DFT results

According to MACE-MPA-0 (machine-learned potential), a neutral In vacancy (site 2 of 5) in In5Ga3N8 (Pm) (32-atom cell, from the pure elements) has a defect formation energy of 4.85 eV. According to MACE-MPA-0 (machine-learned potential), a neutral mercury-site vacancy (site 2 of 3) in trigonal Cd$_2$Hg$_3$ZnSe$_6$ (P3m1, #156) (36-atom cell, chemical potentials of the pure elements) has a defect formation energy of 1.27 eV. According to LDA, N substituting for O in Ca6Mg2O (Fm-3m) (1 in 4) has a density of states within about 0.4 eV of the Fermi level of 0.836 states/eV per atom. According to r2SCAN+rVV10, the (010) surface of Ti6RuCu5 (Cmm2) (19.6 Å film) has a surface energy of 2.10 J/m². According to rev-vdW-DF2, the (001) surface of Hf2Mo2C3 (C2/m) (15.6 Å film) has a work function of 3.82 eV. At the HSE06 level, triclinic InAl$_3$As$_3$Sb (P1, #1) shows a calculated widest gap near the Fermi level of 1.500 eV and a calculated gap between filled and empty levels of 1.500 eV. According to r2SCAN+D3(BJ)-ATM, monoclinic wolframite ScNbO$_4$ has a calculated widest gap near the Fermi level of 4.062 eV and a calculated gap between filled and empty levels of 4.062 eV. As measured, it has a band gap of 4.8 eV (monoclinic wolframite-type, powder, UV-vis diffuse reflectance). At the PBEsol level, a thin (110)-oriented layer of CaLaZnIn (roughly 8 Å in thickness, outermost Ca sites occupied by Eu) (remark: doubtful) shows a density of states within about 0.2 eV of the Fermi level of 0.872 states/eV per atom.